DFT results

PtZrS$_4$ (space group P2/m), (100) in-plane biaxial strain of -1.6% by PBE+D3(BJ)-ATM => average volume per atom 20 Å^3/atom
Ni$_6$FeMn (space group P4/mmm), (001) in-plane biaxial strain of -1% by DFT (PBEsol) => average volume per atom 11 Å^3/atom
W$_4$Ta (space group C2/m), (001) in-plane biaxial strain of +1.2% by DFT (PBE) => average volume per atom 17 Å^3/atom
NiScSr$_2$O$_5$ (space group Ima2) by PBE+U => average volume per atom 14 Å^3/atom
Bi$_2$Mg$_2$Ba (space group P$\bar{3}$m1), (0001) in-plane biaxial strain of -1.5% by PET-OMAD-S+D3(BJ) (machine-learned potential) => average volume per atom 31 Å^3/atom [experiment: unstrained Bi2Mg2Ba (P-3m1): volume = 33.63 Å³/atom (diffraction)]
NiCo$_2$ (space group Cm), +1% [001] uniaxial strain by DFT (PBEsol) => average volume per atom 10 Å^3/atom
SnO2 (space group P42/nmc) by CHGNet 0.3.0 (machine-learned potential) => average volume per atom 12 Å^3/atom [experiment: SnO2 (P42/mnm): volume = 11.91 Å³/atom (diffraction)]
Co$_3$Nb$_3$Ge$_2$Si (space group P$\bar{6}$2m) by PET-OMat-S (machine-learned potential) => average volume per atom 14 Å^3/atom
Zn$_2$CdMgTe$_4$ (space group P3m1) by DFT (PBE) => average volume per atom 32 Å^3/atom
CoAg2Al (space group P3m1), at 5 GPa by MACE-MPA-0 (machine-learned potential) => average volume per atom 15 Å^3/atom
Pd2Si (space group Fm-3m) by BLYP => average volume per atom 17 Å^3/atom [experiment: Pd2Si (P-62m): volume = 13.94 Å³/atom (diffraction)]
CoRhV$_2$Ge$_2$ (space group Pmn2$_1$) by DFT (PBEsol) => average volume per atom 13 Å^3/atom
ordered WS$_{1.25}$Se$_{0.75}$ (space group Cm), ordered Cm structure with 50% unlike-atom pairs by MACE-MPA-0+D3(BJ) (machine-learned potential) => average volume per atom 19 Å^3/atom
Cd$_3$STe$_2$ (space group Cm) by Stillinger-Weber (force field) => average volume per atom 31 Å^3/atom
ordered Hf$_{0.5}$Ti$_{0.5}$Si (space group Pmc2$_1$), (001) in-plane biaxial strain of -0.75% by DFT (PBE) => average volume per atom 16 Å^3/atom
ordered Si$_{2.5}$Ge$_{0.5}$N$_4$ (space group Pm), (001) in-plane biaxial strain of +4.5% by DFT (PBE) => average volume per atom 12 Å^3/atom
cinnabar HgTe by WC => average volume per atom 30 Å^3/atom [experiment: HgTe (F-43m): volume = 33.50 Å³/atom (diffraction)]
AuRbC$_2$N$_2$ (space group R$\bar{3}$), (0001) in-plane biaxial strain of +0.8% by DFT (PBE) => average volume per atom 28 Å^3/atom [experiment: unstrained AuRbC2N2 (C2/c): volume = 22.07 Å³/atom (diffraction)]
BaSrTi2O6 (space group P4/mmm), P4/mmm order with 67% unlike pairs by rigid-ion Morse (force field) => average volume per atom 12 Å^3/atom
Zn$_6$S$_5$Se (space group P3m1), (0001) in-plane biaxial strain of -0.75% by DFT (PBEsol) => average volume per atom 20 Å^3/atom
Al by vdW-DF-C09 => average volume per atom 16 Å^3/atom [experiment: volume = 16.41 Å³/atom (diffraction)]
LiI (space group Fm$\bar{3}$m) by r2SCAN meta-GGA => average volume per atom 27 Å^3/atom [experiment: volume = 27.00 Å³/atom (diffraction)]
CuAl$_2$ (space group I4/mmm), pressurized to 9 GPa by EAM (force field) => average volume per atom 13 Å^3/atom [experiment: CuAl2 (I4/mcm) at ambient pressure: volume = 14.96 Å³/atom (diffraction)]
NbZrSi$_2$ (space group Pmmm) by PET-OMat-S (machine-learned potential) => average volume per atom 17 Å^3/atom